Calculated properties

When NbCo₃ (P6₃mc, hexagonal) is calculated with r²SCAN+rVV10, the volume is 12.4 Å³/atom.
We ran revPBE+D3 on monoclinic HfO₂ and found that its volume is 11.6 Å³/atom. Measurements on it find a volume of 11.53 Å³/atom (diffraction).